- InScAl2N4 (No. 10), +1.6% uniaxial strain parallel to [001]: DFT-r2SCAN energy relative to the unstrained cell 3.137 meV/atom, uniaxial stress, positive in tension 6.331 GPa
- TiHfPb2O6 (No. 160): DFT-HSE06 computed smallest direct gap 4.299 eV
- Co3Te4 (No. 227), (001)-plane biaxial strain: +3%: DFT-PBE (remark: doubtful) energy relative to the unstrained cell 13.45 meV/atom
- Mo2Nb2SSe7 (No. 156): PBE+D3(BJ) volume 20.1 Å³ per atom
- HfV2Si (No. 225), +3% uniaxial strain parallel to [001]: revPBE (remark: doubtful) density of states within about 0.2 eV of the Fermi level 0.958 states/eV per atom, mean Fermi velocity 1.958 10⁵ m/s
- TiPbO2S (No. 25), external pressure of 3 GPa: DFT-HSE06 computed band gap 1.19 eV
- YScGa2O6 (P21/c), -2% biaxial strain in the (001) plane: DFT (LDA) mean electron mass 0.40 electron masses
- ordered Mg0.5Zn0.5O (No. 156): DFT-PBE bulk modulus 121 GPa
- trigonal Te (P3121), +0.8% biaxial strain in the (0001) plane: PBE+D3 lowest optical phonon at the zone centre (negative if imaginary) 79.49 cm⁻¹
- wurtzite gallium(III) arsenide, uniaxial strain ∥ [11-20]: +3.6%, transverse dimensions constant: DFT-PBEsol (remark: doubtful: the gap is so narrow that the bands may be crossed or inverted) computed band gap 0.12 eV [lab value: unstrained GaAs (phase not stated): band gap 1.43 eV (E0 gap)]
- In6P5As (No. 6): PET-OMAD-S (machine-learned potential) (remark: without LO-TO splitting) top optical phonon 329 cm⁻¹
- Ga3P2As (No. 9): DFT-PBEsol energy relative to the Cm order -2.606 meV/atom
- WGe2SiO8 (P3m1): MACE-MPA-0+D3(BJ) (machine-learned potential) lowest optical phonon at the zone centre (negative if imaginary) -155.6 cm⁻¹
- Li2TaNbO6 (R-3): MACE-MPA-0 (machine-learned potential) (remark: without LO-TO splitting) top optical phonon 883 cm⁻¹
- ordered Zr0.5Ti0.5O2 (No. 31), (010)-plane biaxial strain: -1.6%: DFT-PBEsol longest distance from Ti to its first shell of neighbours 1.976 Å, strain normal to the (010) plane 1.274 %
- Zr2HfN3 (No. 63): DFT-PBEsol volume 11.7 Å³ per atom
- Ta2TiN3 (P-6): TPSS density of states within about 0.2 eV of the Fermi level 0.241 states/eV per atom
- diplatinum silicide (No. 189), +1.5% uniaxial strain parallel to [1-100]: DFT-PBEsol lattice constant a 6.553 Å, lattice constant c 3.522 Å, density 16.09 g/cm³, mean distance to the nearest neighbour 2.416 Å, shortest distance from Si to its first shell of neighbours 2.364 Å, longest distance from Si to its first shell of neighbours 2.535 Å [lab value: unstrained Pt2Si (β, Fe2P type, P-62m): a = 6.54, c = 3.606 Å, density 16.271 g/cm³ (X-ray density)]
- SnCd5O6, two-dimensional crystal: DFT-r2SCAN mean electron mass 0.76 electron masses
- MoZnBa2O6 (No. 225), (001)-plane biaxial strain: -1.5%: HSE06@PBE computed smallest direct gap 4.204 eV
- Ge2Ga2Te5 (No. 164), (0001)-plane biaxial strain: -1.2%: DFT (LDA) (remark: doubtful) density of states within about 0.2 eV of the Fermi level 0.380 states/eV per atom, energy relative to the unstrained cell 2.272 meV/atom
- TiZrBa2O6 (No. 99), +1% uniaxial strain parallel to [100]: PET-MAD-S 1.6 (machine-learned potential) (remark: without LO-TO splitting) top optical phonon 730 cm⁻¹
- stishovite (silicon dioxide) (No. 136): LDA (VWN) computed smallest direct gap 5.014 eV [lab value: optical gap 8.75 eV (single crystal, 290 K, optical absorption threshold)]
- Li8SiGeO8 (Amm2), +1.6% uniaxial strain along [010], other dimensions held: rigid-ion Morse (force field) energy relative to the unstrained cell 1.271 meV/atom, uniaxial stress, positive in tension 2.644 GPa